| Crystal | Space group | Method | Remark | Result | observed |
|---|---|---|---|---|---|
| monoclinic ordered Ba0.5Sr0.5La2BeO5 | P2_1, no. 4 | HSE | - | calculated E_g^dir 5.29 eV | - |
| tetragonal PbHfO4 | I4_1/a, no. 88 | HSE | - | calculated E_g^dir 2.90 eV | - |
| orthorhombic Bi3AlS6 | Cmc2_1, no. 36 | r2SCAN+rVV10 | - | calculated E_g^dir 1.97 eV | - |
| Pr3Re2O9 | P-1 | HSE | 4f levels left out | calculated E_g^dir 1.26 eV; calculated SOC-corrected band gap 1.15 eV | - |
| orthorhombic MgB4 | Pnma, no. 62 | r²SCAN | - | calculated E_g^dir 0.87 eV | - |
| ilmenite MgSnO3 | - | r²SCAN | - | calculated E_g^dir 3.72 eV | - |
| monoclinic Mg2PN3 | Cc, no. 9 | HSE | - | calculated E_g^dir 4.81 eV | - |
| SrCu2GeSe4 | Ama2 | HSEsol | - | calculated E_g^dir 1.92 eV; calculated SOC-corrected band gap 1.80 eV; mass per unit volume 5.40 g/cm^3; energy above the convex hull of competing phases -13 meV atom⁻¹ | density 5.279 g/cm³ (orthorhombic, single crystal, from X-ray cell) |
| zircon-type ThGeO4 | - | HSE | - | calculated E_g^dir 5.94 eV | - |
| rhombohedral CsZr2(AsO4)3 | R-3c, no. 167 | r²SCAN | - | calculated E_g^dir 5.41 eV | - |
| trigonal FeSn2(CN)6 | P-3, no. 147 | HSE | - | calculated E_g^dir 4.87 eV; calculated SOC-corrected band gap 4.71 eV | - |
| monoclinic Y5Re2O12 | C2/m, no. 12 | r²SCAN | - | calculated E_g^dir 0.10 eV | - |
| orthorhombic BaCa2Sn2O7 | Cmc2_1, no. 36 | HSE | - | calculated E_g^dir 3.82 eV | - |
| rhombohedral Ba3SeO6 | R-3, no. 148 | HSE | - | calculated E_g^dir 4.75 eV | - |
| orthorhombic Ba5P4 | Cmce, no. 64 | HSE | - | calculated E_g^dir 1.76 eV; calculated SOC-corrected band gap 1.54 eV | - |
| monoclinic Rb3BP2 | C2/c, no. 15 | HSE | - | calculated E_g^dir 2.58 eV; calculated SOC-corrected band gap 2.43 eV | - |
| Mg2Al2S5 | P-3m1 | HSE | - | calculated E_g^dir 3.20 eV | - |
| orthorhombic BiInS3 | Pnma, no. 62 | HSE06+D3 | - | calculated E_g^dir 2.34 eV; calculated SOC-corrected band gap 1.79 eV; mass per unit volume 6.11 g/cm^3; energy above the convex hull of competing phases -2 meV atom⁻¹ | BiInS3 (Pnma): band gap 1.3 eV (film, 500 nm, optical absorption) |
| rhombohedral BaSnF6 | R-3, no. 148 | HSE | - | calculated E_g^dir 7.92 eV; calculated SOC-corrected band gap 7.87 eV | - |
| MgHgZn2Se4 | I-4 | r2SCAN+rVV10 | - | calculated E_g^dir 1.38 eV | - |
| tetragonal In2SnTe | I-42d, no. 122 | HSE | - | calculated E_g^dir 0.34 eV | - |
| Dy4Ti3SnO14 | R-3m | HSE | 4f levels left out | calculated E_g^dir 4.75 eV | - |
| rhombohedral Rb2Sn(SeO4)2 | R-3m, no. 166 | HSE | - | calculated E_g^dir 4.84 eV; calculated SOC-corrected band gap 4.38 eV | - |
| zircon (ZrSiO4) | - | r2SCAN0 | - | calculated E_g^dir 8.03 eV; calculated SOC-corrected band gap 7.73 eV; mass per unit volume 4.71 g/cm^3 | band gap 6.5 eV (body-centred tetragonal, approximate experimental value), density 4.6 g/cm³ (zircon, pycnometry) |